Compound & Space group & System & Functional & Result & observed \\
\hline
tetragonal Cs₂PdSi₅Se₄S₈ & I4/mcm, tetragonal & - & r2SCAN & density 2.73 g/cm³; energy above competing phases 17 meV/atom; cohesive energy 3.98 eV/atom & - \\
aragonite-type LaBO₃ & - & - & r²SCAN+rVV10 & density 5.37 g/cm³; energy above competing phases -81 meV/atom; cohesive energy 7.18 eV/atom & LaBO3 (high-temperature monoclinic, P21/m): density 5.06 g/cm³ (directly measured density) \\
monoclinic nickel tungsten oxide NiW₂O₇ & P2/c, monoclinic & - & r²SCAN+U+rVV10 & bulk modulus 97 GPa & - \\
monoclinic barium vanadium oxide Ba₃V₄O₁₃ & C2/c, monoclinic & - & HSE06 & calculated band gap 4.68 eV & - \\
manganosite (MnO) & - & - & r2SCAN & volume 10.8 Å³/atom & volume 10.99 Å³/atom (diffraction) \\
B2 RhAl & Pm-3m & (110) surface & r2SCAN & work function 4.93 eV & - \\
triclinic ordered Na₄MgIn₂Sn₀.₅Ge₀.₅Te₀.₅Se₂S₅.₅ & P1, triclinic & - & r2SCAN & bulk modulus 27 GPa & - \\
Sc3TiAs4 & R-3m & (01-18) surface & r2SCAN & adsorption energy of whole H2 in r2SCAN -0.17 eV & - \\
Ca3Cu2O4Cl2 & I4/mmm & - & a learned potential, on slabs that it relaxed and DFT didn't & mean surface energy of the equilibrium shape, from slabs that a learned potential relaxed and DFT didn't 0.44 J/m²; share of the equilibrium shape on its main form of face, from slabs that a learned potential relaxed and DFT didn't 71 %; flatness of the equilibrium shape, from slabs that a learned potential relaxed and DFT didn't 4.71; elongation of the equilibrium shape, from slabs that a learned potential relaxed and DFT didn't 1; sphericity of the equilibrium shape, from slabs that a learned potential relaxed and DFT didn't 0.63 & - \\
tetragonal scandium titanium nitride ScTiN₂ & I4₁/amd, tetragonal & - & r2SCAN & volume 10.3 Å³/atom & - \\
Na2GaAlO4 & I-4 & - & r2SCAN & hole self-trapping energy 0.79 eV; depth of the self-trapped hole's level 2.06 eV & - \\
orthorhombic MgInAsTe & Pca2₁, orthorhombic & - & HSE06 & calculated band gap 1.83 eV & - \\